{"compound": "rutile magnesium difluoride", "space_group": "P4₂/mnm, No. 136", "method": "PET-MAD-S 1.6+D3(BJ) (machine-learned potential)", "cell volume per atom [A^3/atom]": 10.7, "experimental value": "volume = 10.88 Å³/atom (diffraction)"}
{"compound": "Co1 Mn1 Sc12 Te4", "space_group": "P-62m, No. 189", "system": "at 8 GPa", "method": "DFT (PBEsol)", "dilatation ΔV/V [%]": -8.209}